[r2SCAN, from the Fermi surface] DyAgSi (P-62m, hexagonal): direction-averaged plasma frequency = 1.42 eV
[r2SCAN+rVV10] Ga3Se4 (P-43m, cubic): transparency bandwidth above the lowest plasmon energy = 0.00 eV, width of the photon-energy interval showing hyperbolic behaviour = 0.00 eV, C* value in CIELAB colour space = 19, CIELAB L* = 44, a* = -3, b* = -19
[r²SCAN] Ag2BeSiTe4 (I-4, tetragonal): optical dielectric constant calculated with r2SCAN = 9.01
[r2SCAN, for one domain at 0 K] Hg2BeTe3 (Cmc21): absolute value of the piezoelectric charge constant d_33 along the c axis = 0.7 pC/N
[HSE06, with r2SCAN's spin-orbit correction] AgCd2BO4 (I-42m): computed bandgap of the photodiode absorber = 1.38 eV
[Meep, on r2SCAN] ScRuB4 (Cmmm, orthorhombic): WGP extinction ratio at 365 nm = 32.5 dB, WGP transmittance at 365 nm = 65 %
[r²SCAN] Li2Si2O5 (Ccc2, orthorhombic): G = 53 GPa, Young modulus = 130 GPa; vs experimental value: Young's modulus = 122 GPa (polycrystal, 295 K, ultrasonic resonance); Li2Si2O5 (amorphous): shear modulus = 30 GPa
[r²SCAN] PbGa2O4 (Ama2, orthorhombic): optical dielectric constant calculated with r2SCAN = 3.86
[r2SCAN+rVV10, harmonic] CdIn2S4 (P-3m1, trigonal): lowest zone-centre optical mode frequency calculated with r2SCAN (negative if imaginary) = 17 cm⁻¹, frequency of the top phonon branch at Γ at the r2SCAN level, ignoring LO-TO splitting = 387 cm⁻¹, min. cell-doubling phonon freq. (r2SCAN, imaginary as negative) = -36 cm⁻¹, largest imaginary phonon frequency (r2SCAN, given as negative, 0 if none) = -36 cm⁻¹, phonon cutoff frequency from r2SCAN = 387 cm⁻¹; vs experimental value: CdIn2S4 (spinel, Fd-3m): highest zone-centre phonon = 366 cm⁻¹ (300 K, A1g, Raman)
[HSE06] Bi4CdSe7 (P21/m, monoclinic): computed direct band gap = 1.39 eV
[Boltzmann equation in r2SCAN+U] BaSr2Y2Cu2PtO10 (Cm) (remark: without scattering by spins): ratio of κ_ph along the most conductive direction to that along the least conductive (300 K, Boltzmann equation, r²SCAN+U) = 1.51, r2SCAN+U BTE phonon thermal conductivity κ_ph in the direction of poorest heat conduction at 300 K = 1.70 W m-1 K-1, orientation-averaged phonon thermal conductivity at T = 300 K from r²SCAN+U Boltzmann transport calculations = 2.23 W m-1 K-1, mean phonon thermal conductivity κ_ph at 300 K and 20 nm grain size calculated using r2SCAN with a Hubbard U correction = 1.48 W m-1 K-1
[HSE06] MgGeTeO6 (P-31c, trigonal), temperature: 300: largest principal value of the lattice thermal conductivity tensor at 300 K (HSE06, phonon BTE) = 14.33 W m-1 K-1, average isotopically pure lattice thermal conductivity at 300 K (BTE, HSE06) = 11.82 W m-1 K-1, HSE06-BTE ratio of four-phonon to total scattering for heat-conducting modes at T = 300 K = 3.9 %, MFP below which phonons contribute 50% of κ_lat at 300 K (HSE06, BTE) = 40.7 nm, κ_lat (a axis, 300 K, HSE06 BTE) = 14.33 W m-1 K-1, HSE06 phonon thermal conductivity in the b direction at 300 K from Boltzmann transport theory = 14.33 W m-1 K-1
[r²SCAN] CaZrGeO5 (P-1, triclinic): bulk elastic modulus = 111 GPa
[HSE06] SrAg2GeSe4 (I222, orthorhombic): mean atomic volume = 26.0 Å³ per atom
[r2SCAN+rVV10] LiCaNi2P2 (P-3m1): ratio of the second-largest to the largest principal plasma energy = 1, solar absorption efficiency of a flat surface = 44 %, visible light transmittance of a film 10 nm thick = 53 %, −Re(ε)/Im(ε) at a wavelength of 633 nm = 0.25, reflectivity at 633 nm = 42 %, polarization-dependent reflectance difference (633 nm) = 22 points
[r²SCAN] Ir2Cu (01-11) (P-3m1, trigonal): E_surf = 2.28 J m⁻²